Computed values

Mo₃V₄Hf (#123)
functional: PET-OMat-S (machine-learned potential)
bulk modulus: 180 GPa

Ga₂AlRb₃O₆ (#12)
functional: r2SCAN
bulk modulus: 125 GPa

CaGeF₆ (#148)
functional: HSE06
bulk modulus: 10 GPa

Sr₂SBr₂ (#166)
functional: rVV10
bulk modulus: 23 GPa

ZrZn₆O₈ (#225)
functional: vdW-DF2
bulk modulus: 116 GPa

PtNiNb (#15)
functional: r2SCAN
bulk modulus: 237 GPa

MgGeN₂ (#8)
functional: PBEsol
bulk modulus: 152 GPa

GaAl₂LaN₄ (#25)
functional: PBEsol
bulk modulus: 152 GPa

BeSiSb₂ (#122)
functional: PET-OMAD-S (machine-learned potential)
bulk modulus: 59 GPa

ZnPdPtZr (#119)
functional: PET-OMat-S (machine-learned potential)
bulk modulus: 152 GPa

ZnAl₂Fe₉ (#164)
functional: PBEsol
bulk modulus: 170 GPa

InAgRb₂I₄ (#10)
functional: PBEsol
bulk modulus: 14 GPa

SrGeCl (#166)
functional: PET-MAD-S 1.6 (machine-learned potential)
bulk modulus: 22 GPa

MoVZr₂ (#225)
functional: BEEF-vdW
remark: not the ground state
bulk modulus: 125 GPa

SnSr₆SiNF (#216)
functional: PBEsol
bulk modulus: 42 GPa

Zn₂Rb₃KSe₄ (#8)
functional: MACE-MPA-0+D3(BJ) (machine-learned potential)
bulk modulus: 24 GPa

Na3Mg2BiO6 (C2/m)
functional: MACE-MPA-0 (machine-learned potential)
bulk modulus: 86 GPa

PbAl₂Fe₃ (#164)
functional: PET-OMat-S (machine-learned potential)
bulk modulus: 137 GPa

CaO (F-43m)
functional: AFQMC
bulk modulus: 80 GPa
lab value: CaO (Fm-3m): bulk modulus = 112 GPa (298 K, isothermal)

ZnPdMg₅ (#123)
functional: HSE06
bulk modulus: 50 GPa

La2Pt2Zn (Immm)
functional: SevenNet-0 (machine-learned potential)
remark: doubtful: it relaxed to a cell whose proportions differ from the given one's by over 8%
bulk modulus: 86 GPa

ZnP₂ (#98)
functional: PBEsol
bulk modulus: 68 GPa
lab value: ZnP2 (P43212): bulk modulus = 62.91 GPa (listed as experimental)

Li₂Ba₂SbBi (#187)
functional: optB88-vdW
bulk modulus: 31 GPa

Cd₂Ca₇SrBa₂ (#107)
functional: PET-OMat-S (machine-learned potential)
bulk modulus: 16 GPa

Lu4SnC2P (P-6m2)
functional: PBEsol
bulk modulus: 96 GPa

Al₃PdRh₂ (#123)
functional: PET-OMAD-S (machine-learned potential)
bulk modulus: 177 GPa

PdTiGe (#194)
functional: PBEsol
bulk modulus: 164 GPa

SnPt₅ (#12)
functional: HSE06
bulk modulus: 238 GPa

Sc₃Gd₃TeO₁₂ (#146)
functional: MACE-MPA-0 (machine-learned potential)
bulk modulus: 134 GPa

InVTiC (#186)
functional: PBEsol
bulk modulus: 141 GPa

Mg₂BaSb₂ (#139)
functional: PET-OMAD-S (machine-learned potential)
bulk modulus: 35 GPa

Al₅PAsSb₃ (#44)
functional: PET-OMAD-S (machine-learned potential)
bulk modulus: 59 GPa